DFT results

formula; space group; system; measured; method; remark; result
MgSnS2; -; sheet, +2% uniaxial strain along a shortest lattice vector; -; DFT-LDA; -; "hole effective mass mh* harmonically averaged over directions 1.250 m0; energy relative to the unstrained structure 1.205 meV per atom; uniaxial membrane stress (negative in compression) 0.554 N/m"
NbSi5C3Ge3; P3m1; -; -; GFN1-xTB (tight binding); -; DOS near EF (about ±0.4 eV) 0.536 states/eV per atom
TlNiHfF7; Cmcm; -; -; r2SCAN meta-GGA; -; magnetization M 0.20 μB per atom
LaTiAl2O6; P-3m1; -; -; DFT (PBE); -; formation enthalpy -2.87 eV/atom
ordered Ga0.5Al0.5P; P-4m2; -; -; PBE+D3; -; volume 20.6 Å³/atom
4H-carborundum; -; (0001) in-plane biaxial strain of +0.75%; unstrained SiC (R3m): volume 10.36 Å³/atom (diffraction); DFT (PBE); -; volume 10.6 Å³/atom
Ga2AlN3; P6_3mc; -; -; HSE06 hybrid DFT; doubtful: it includes the strain energy of another functional's geometry; E − E(P3m1 order, 17% unlike pairs) 0.746 meV per atom
indium monophosphide; P6_3/mmc; -; -; DFT (PBE); -; "DOS near EF (about ±0.2 eV) 0.365 states/eV per atom; ⟨vF⟩ 6.564 10⁵ m/s; total energy per atom referenced to the zinc-blende (B3) structure 304.5 meV per atom"
ScNi6AsP3; P-6m2; -2.4% axial strain in the [0001] direction; -; rev-vdW-DF2; -; volume 12.3 Å³/atom
platinum monogermanide; I-4m2; -; PtGe (Pnma): volume 16.08 Å³/atom (diffraction); r2SCAN meta-GGA; -; volume 17.0 Å³/atom
ZnSiF6; P4/mmm; -; -; DFT-LDA; -; volume 13.6 Å³/atom
ordered SnSe1.25S0.75; Cm; (010) in-plane biaxial strain of -2%; -; r2SCAN meta-GGA; -; "hole effective mass mh* harmonically averaged over directions 0.681 m0; energy relative to the unstrained structure 6.239 meV per atom; average in-plane stress (σxx + σyy)/2 (tensile > 0) -1.889 GPa"
gallium monophosphide; -; two-dimensional (2D) nanosheet; -; HSE06 hybrid DFT; -; electron affinity (EA) 3.56 eV
AgSe3; P4/mmm; -; -; DFT (PBEsol); -; volume 21.3 Å³/atom
TiMoGe2; P-6m2; (0001) in-plane biaxial strain of +2.4%; -; PBEsol+SOC; -; "DOS near EF (about ±0.2 eV) 0.694 states/eV per atom; ⟨vF⟩ 3.412 10⁵ m/s"
Li3CoNi4O8; C2/m; -; -; r2SCAN meta-GGA; -; maximum site-projected spin moment 1.530 Bohr magnetons
Y3AlO6; Cm; pressure: 4 GPa; -; PBE0@PBE; -; computed direct gap Eg,dir 6.414 eV
ordered NiGe0.25Si0.75; Pm; [001], [100] shear strain component = +1.2%; -; DFT (PBEsol); -; "average nearest-neighbour interatomic distance 2.279 Å; shortest center-to-vertex distance in the Ni coordination polyhedron 2.257 Å; maximum first-shell bond length around nickel 2.739 Å"
KNiGeO4; Cc; -; -; r2SCAN meta-GGA; -; magnetization M 0.00 μB per atom
ZnHgI4; P-4m2; -; -; PBE+D3(BJ); without LO-TO splitting; ω_max(Γ) 195 1/cm
ZnSiTe3; -; sheet; -; DFT-LDA; without LO-TO splitting; ω_max(Γ) 347 1/cm
barium boride; Pm-3m; -; -; PET-OMAD-S+D3(BJ) (machine-learned potential); without LO-TO splitting; ω_max(Γ) 1116 1/cm
ScGa2AlO6; Cm; (001) in-plane biaxial strain of +4.5%; -; r2SCAN meta-GGA; -; hole effective mass mh* harmonically averaged over directions 1.197 m0
ordered PbS0.75Se0.25; Cmmm; (001) in-plane biaxial strain of +3%; -; DFT (PBE); -; lowest optical phonon frequency at Γ (imaginary shown as negative) -70.17 1/cm
BaGaGeH; P3m1; -; -; DFT (PBEsol); -; volume 20.4 Å³/atom
baddeleyite-type titanium(IV) oxide; P2_1/c; -; TiO2 (anatase, I41/amd): hole mass 0.8 m_e (298 K); DFT (PBE); -; hole effective mass mh* harmonically averaged over directions 1.014 m0
W2MoSnS8; P-6m2; -; -; GFN1-xTB (tight binding); doubtful: it relaxed to a cell whose proportions differ from the given one's by over 8%; lowest optical phonon frequency at Γ (imaginary shown as negative) 11.57 1/cm
CoAg2; P-3m1; at the lattice parameters of CoCu2; -; revPBE; -; "DOS near EF (about ±0.2 eV) 0.726 states/eV per atom; ⟨vF⟩ 4.092 10⁵ m/s; spin polarization around the Fermi energy -59.85 %; maximum site-projected spin moment 1.329 Bohr magnetons"
delafossite CuInO2; R-3m; +0.75% biaxial strain in the (11-20) plane; -; PET-OMAD-S (machine-learned potential); -; "energy relative to the unstrained structure 1.165 meV per atom; average in-plane stress (σxx + σyy)/2 (tensile > 0) 1.858 GPa"
CdNiO2; R-3m; -; -; LDA (VWN)+U; doubtful; hole effective mass mh* harmonically averaged over directions 1.015 m0
Ba3Sn2; P43212; -0.5% uniaxial strain along [001]; -; PET-MAD-S 1.6 (machine-learned potential); -; volume 39.5 Å³/atom
Co2PtPd; Pmmm; -; -; DFT (PBE); -; "DOS near EF (about ±0.2 eV) 1.198 states/eV per atom; ⟨vF⟩ 2.901 10⁵ m/s; spin polarization around the Fermi energy -70.68 %; maximum site-projected spin moment 1.907 Bohr magnetons"